Calculated properties

* Zr₂BTe in P6₃/mmc, No. 194: TM volume per atom 18.9 A^3/atom
* BeCN₂ in I4̄m2, No. 119, at 10 GPa: TPSS volume per atom 8.8 A^3/atom
* YPt₄In in F4̄3m, No. 216: LDA volume per atom 17.6 A^3/atom
* CdZn₃Te₄ in P4̄m2, No. 115, +0.8% biaxial strain in the (001) plane: r2SCAN volume per atom 30.4 A^3/atom
* MnGaP₂O₈ in C2, No. 5: r²SCAN+rVV10 volume per atom 13.0 A^3/atom
* AgZnVS2O2 in C2: PBEsol volume per atom 18.6 A^3/atom
* RuPdNi₂Si₈ in P4/mmm, No. 123: PET-OMat-S (machine-learned potential) volume per atom 14.4 A^3/atom
* ZnIn2Te2Se2 in C2: SevenNet-0 (machine-learned potential) volume per atom 31.9 A^3/atom
* SrGeAs₂O₈ in C2/m, No. 12: CAM-B3LYP volume per atom 13.3 A^3/atom
* MgHgGe₂As₃P in P1, No. 1: LDA volume per atom 23.9 A^3/atom
* Li₂YSbTe₂Se₂ in P2/m, No. 10: PBEsol volume per atom 25.2 A^3/atom
* HfScNi₄Si₄ in Cmmm, No. 65: LDA volume per atom 13.0 A^3/atom
* SrAg₂PbS₄ in I4̄2m, No. 121, +0.75% uniaxial strain along [100]: r2SCAN volume per atom 23.8 A^3/atom
* InSbF6 in C2/m: r2SCAN volume per atom 17.9 A^3/atom
* LuCoIrGe₂ in I4̄m2, No. 119, -1.5% biaxial strain in the (001) plane: PET-OMat-S (machine-learned potential) volume per atom 16.3 A^3/atom
* TaIrZn in Imm2, No. 44: r2SCAN volume per atom 15.1 A^3/atom
* Ge4SSeTe2 in R-3m, at 1.5 GPa: r2SCAN volume per atom 23.1 A^3/atom
* GeSi8C in R3m, +1.5% biaxial strain in the (10-10) plane: HSE06 volume per atom 18.7 A^3/atom
* WHfTiO6 in P312: PBEsol volume per atom 11.0 A^3/atom
* Zr₂Ti₃VO₂ in Imm2, No. 44: PET-MAD-S 1.6 (machine-learned potential) volume per atom 14.4 A^3/atom
* WMo₂Mn in Imm2, No. 44: HSE06 volume per atom 14.3 A^3/atom
* YGaO3 in R-3c: MACE-MPA-0+D3(BJ) (machine-learned potential) volume per atom 11.2 A^3/atom
* AlB₃SbAs₃ in Pm, No. 6: HSE06 volume per atom 16.8 A^3/atom
* Ni₃Al in Fm3̄m, No. 225: r2SCAN volume per atom 11.0 A^3/atom
* AgSe₂O₅ in C2/c, No. 15: rVV10 volume per atom 15.4 A^3/atom
* PtMn in P4/mmm, No. 123, +1.6% uniaxial strain along [001]: MACE-MPA-0 (machine-learned potential) volume per atom 15.0 A^3/atom; vs observed: unstrained PtMn (P4/mmm): volume 14.66 Å³/atom (diffraction)
* Ca2PtAuP2 in P-6m2, +1.5% biaxial strain in the (001) plane: HISS+SOC volume per atom 20.7 A^3/atom
* Mn₂Fe₂In₃Ga in Fmmm, No. 69: SevenNet-l3i5 (machine-learned potential) (remark: not the ground state; doubtful: it relaxed to a cell whose proportions differ from the given one's by over 8%) volume per atom 16.1 A^3/atom
* Cd₂La₂CuAgP₄ in Cm, No. 8: r2SCAN volume per atom 22.0 A^3/atom
* GaAl₄Sb₅ in I4̄, No. 82: LDA volume per atom 28.6 A^3/atom
* InGa2P2As in I-4m2, at 3 GPa: vdW-DF3-opt2 volume per atom 22.2 A^3/atom
* O in Cmcm, No. 63: HSE06+D3 volume per atom 12.4 A^3/atom